hexagonal ordered W0.25Mo0.75S2 [P-6m2], +1.5% uniaxial strain along [11-20] by PBE+D3(BJ) => theoretical band-gap energy 0.77 eV
monoclinic LiSbSe2 [Cm] by PBE+D3 => theoretical band-gap energy 0.20 eV
orthorhombic PtAuPd2Zn4 [Pmmm] by revPBE => theoretical band-gap energy 0.00 eV
orthorhombic Sb2Se3 [Pnma] by HSE06@PBE => theoretical band-gap energy 1.19 eV [experimental value: band gap = 1.2 eV (orthorhombic, 0 K, approximate)]
monoclinic CaSc2ZrO6 [P21/c] by HSE06 => theoretical band-gap energy 4.87 eV
In3Ga3As4Sb2 [P3m1] by HSE06 (remark: doubtful: the step to a band edge, which was taken from another method's bands, may not hold here) => theoretical band-gap energy 0.00 eV
tetragonal FeCu3 [P4/mmm] by WC => theoretical band-gap energy 0.00 eV
rhombohedral ordered Sn0.25Si0.25Ge0.5 [R3m] by r2SCAN+rVV10 => theoretical band-gap energy 0.00 eV
tetragonal CsPb2Cl5 [I4/mcm] by PBEsol+D3 => theoretical band-gap energy 3.66 eV [experimental value: optical gap = 4.27 eV (from a direct Tauc plot, at an unstated temperature, by optical absorption, on a thin single-crystal plate)]
trigonal Ga2CS [P3m1] by PBE (remark: doubtful) => theoretical band-gap energy 1.05 eV
monoclinic Co2Pd3Ni3Ge8 [Pm], +1.6% biaxial strain in the (100) plane by r2SCAN => theoretical band-gap energy 0.00 eV
orthorhombic K5RbS6 [Amm2], -4.5% biaxial strain in the (100) plane by HSE06@PBE => theoretical band-gap energy 2.43 eV
orthorhombic Ge3CO8 [Cmmm] by HSE06@PBE => theoretical band-gap energy 2.59 eV
trigonal In3As2Sb [P3m1] by PBEsol => theoretical band-gap energy 0.00 eV
cubic RbSnF3 [Pm-3m] by PBEsol => theoretical band-gap energy 1.48 eV
SnWO5 [I4mm], at 8 GPa by HSE06@PBE => theoretical band-gap energy 4.01 eV
RuAl2 [P4/mmm] by rev-vdW-DF2 => theoretical band-gap energy 0.00 eV [experimental value: RuAl2 (Fddd): band gap = 0.3 eV (polycrystal, 95% dense, Arrhenius fit of resistivity above 500 K)]
trigonal ordered In0.5Ga0.5N [P3m1], +1.2% shear strain between [0001] and [1-100] by GW (G0W0@PBE) => theoretical band-gap energy 0.95 eV [experimental value: In0.5Ga0.5N (alloy, wurtzite, P63mc): band gap = 1.75 eV (film, 295 K, optical absorption)]
In2Ga3Al3N8 [Cm] by r2SCAN => theoretical band-gap energy 1.68 eV
h-BN [P63/mmc], +5.4% shear strain between [1-100] and [11-20] by HSE06@PBE => theoretical band-gap energy 4.78 eV [experimental value: unstrained BN (h-BN, P63/mmc): band gap = 6.1 eV]
Mn2FeCo [Pmm2], +2% uniaxial strain along [001], other dimensions held by r2SCAN (remark: doubtful) => theoretical band-gap energy 0.00 eV
cubic ordered Mg0.5Cd0.5Ga2O4 [F-43m], +2% biaxial strain in the (001) plane by PBEsol => theoretical band-gap energy 1.90 eV
hexagonal SiC [P63/mmc] by GFN1-xTB (tight binding) => theoretical band-gap energy 2.01 eV [experimental value: SiC (4H polytype, P63mc): band gap = 3.26 eV]
CrSe [F-43m] by PBEsol => theoretical band-gap energy 0.00 eV